First-principles data

We ran r2SCAN+rVV10+SOC on Pd5CdP (space group P4/mmm) (on the lattice of Pd5GaP) and found that its average DOS within approximately ±0.2 eV of the Fermi level is 0.315 states/eV per atom.

When SrAgCuZn (space group R3m, #160) is calculated with GGA-PBEsol, the resistivity–mean free path product in the basal plane is 9.430 10⁻¹⁶ Ω m², the Poisson's ratio (Hill) is 0.306, the longitudinal sound velocity vl (polycrystalline) is 3.603 km/s, the transverse wave speed cT in a polycrystalline solid is 1.904 km/s and the θD^el is 226.9 K.

We ran PET-OMAD-S (machine-learned potential) on LiSr2NSe (space group P4/mmm, #123) and found that its formation enthalpy is -1.17 eV atom⁻¹.

When ZrNi2Si2 (space group I4/mmm, #139) is calculated with HSE12s, the average DOS within approximately ±0.2 eV of the Fermi level is 0.336 states/eV per atom.

When WMo8 (space group I4/mmm) (+3.6% biaxial strain in the (100) plane) is calculated with vdW-DF-cx, the average DOS within approximately ±0.2 eV of the Fermi level is 0.666 states/eV per atom.

When MgPb5SSe5 (space group P2/m, #10) (+3% biaxial strain parallel to (001)) is calculated with DFT-LDA, the cell volume per atom is 26.3 Å³ per atom.

We ran WC on IrCd2 (space group Fm-3m) and found that its cell volume per atom is 20.8 Å³ per atom.

When Sr (Fm-3m) is measured, the volume is 56.32 Å³/atom (diffraction). We ran vdW-DF2 on hcp Sr (space group P63/mmc) and found that its cell volume per atom is 54.8 Å³ per atom.

When PbCd3S4 (space group I-42m, #121) is calculated with GGA-PBEsol, the electron effective mass m* is 0.67 m_e.

When Fr2AsCl5 (space group I4mm, #107) is calculated with r2SCAN meta-GGA, the lowest q = 0 optical phonon frequency ν_opt (minus sign if imaginary) is 29.68 1/cm, the average electronic part of the relative permittivity is 2.776 and the directionally averaged long-wavelength refractive index is 1.666.

When Sc2CuAl3 (space group P-6m2, #187) is calculated with SG4, the cell volume per atom is 17.3 Å³ per atom.

When Br (Cmce) is measured, the highest zone-centre phonon is 302 cm⁻¹ (Raman spectroscopy). When Br (space group P21/c) is calculated with r2SCAN+D3(BJ) (remark: without LO-TO splitting), the maximum zone-center phonon frequency (no LO-TO splitting) is 259 1/cm.

We ran HSE06 hybrid DFT on ZrVW2 (space group P4/mmm, #123) and found that its computed Eg is 0.00 eV.

We ran PBEsol+SOC on TaNiCo4 (space group F-43m, #216) and found that its magnetization M is 0.69 μB/atom.

We ran HSE06 hybrid DFT on PbGeO4 (space group P-42_1m, #113) and found that its computed smallest direct gap is 1.082 eV.

We ran GGA-PBEsol on VWN (space group P31m) and found that its electrical resistivity at 300 K is 46.7 micro-ohm cm.